| Crystal | Symmetry | Case | Method | Remark | Result | lab value |
|---|---|---|---|---|---|---|
| hexagonal WC | - | (0001) in-plane biaxial strain of +3% | PET-OMAD-S (machine-learned potential) | - | cell volume per atom 10.8 Å3/atom | unstrained WC (P-6m2): volume 10.32 Å³/atom (diffraction) |
| TaW2N3 | P-62c | -1.2% biaxial strain in the (0001) plane | DFT-PBE | - | strain along the (0001) plane normal 0.648 % | - |
| ordered MnSe₀.₅Te₀.₅ | P6̄m2 | (0001) in-plane biaxial strain of +1.6% | DFT-PBE | doubtful | density of states within about 0.2 eV of the Fermi energy 0.069 states/eV per atom | - |
| Ba₂ZrRuO₆ | Fm3̄m | (001) in-plane biaxial strain of -1% | SevenNet-0 (machine-learned potential) | - | cell volume per atom 14.2 Å3/atom | - |
| Ge₂Si₂C | R3m | (0001) in-plane biaxial strain of -3% | GFN1-xTB (tight binding) | - | cell volume per atom 17.7 Å3/atom | - |
| Au₂BiGaO₄ | P3̄m1 | - | DFT-r2SCAN | - | density 10.37 g/cc; ⟨d_NN⟩ 2.090 Å; unit cell dimension a 3.261 Å; unit-cell parameter c 12.81 Å; average of the 2 shortest interatomic distances from the Au site 2.052 Å | - |
| SnVS2Se2 | - | sheet | DFT-HSE06 | doubtful: this k-mesh is coarse for a metal | WF 6.10 eV | - |
| Hf₃Ge₃N₈ | R3 | - | DFT-PBEsol | - | density 7.750 g/cc; ⟨d_NN⟩ 1.894 Å; unit cell dimension a 9.964 Å; average of the 4 shortest interatomic distances from the Hf site 2.030 Å | - |
| Mo3InTe3 | P63/m | +1% biaxial strain in the (11-20) plane | DFT-PBEsol | - | cell volume per atom 24.8 Å3/atom | - |
| MoReTe₄ | P6̄m2 | - | rVV10 | - | net spin moment 0.08 Bohr magnetons per atom | - |
| LuIn₂Si | P4/mmm | - | DFT-PBEsol | without LO-TO splitting | ω_max(Γ) 203 cm^-1 | - |
| hexagonal ReB2 | P63/mmc | - | DFT (LDA) | - | density of states within about 0.2 eV of the Fermi energy 0.213 states/eV per atom | - |
| ZnTe | F-43m | - | DFT-PBE | - | bulk elastic modulus 44 GPa | bulk modulus 50.9 GPa |
| BiAlO₃ | R3m | (0001) in-plane biaxial strain of +1.2% | MACE-MPA-0 (machine-learned potential) | - | elastic strain energy 3.545 meV atom⁻¹; average in-plane stress (tensile positive) 3.939 GPa | - |
| ordered Hf₀.₂₅Zr₀.₇₅Se₂ | Pmm2 | - | DFT-PBE | doubtful: it includes the strain energy of another functional's geometry | E_form -1.07 eV per atom | - |
| Fe₂PtNi₉ | P4/mmm | - | MACE-MPA-0 (machine-learned potential) | - | shear modulus (VRH average) 97.27 GPa; E_VRH 253.1 GPa; second-order elastic constant C11 293.0 GPa; second-order elastic constant C12 172.2 GPa; second-order elastic constant C13 168.6 GPa; second-order elastic constant C33 303.6 GPa | - |